DFT results

We ran DFT (r2SCAN) on HoAgSe₂ (#156) and found that its average volume per atom is 26.1 Å³ per atom.
We ran DFT-PBE on MgCr₂S₄ (#227) and found that its average volume per atom is 19.0 Å³ per atom.
Measurements on CrI2 (Cmc21) find a volume of 33.43 Å³/atom (diffraction). When CrI₂ (#141) is calculated with r2SCAN+rVV10, the average volume per atom is 33.0 Å³ per atom.
When KRa₂IO₆ (#12) is calculated with DFT (r2SCAN), the average volume per atom is 16.8 Å³ per atom.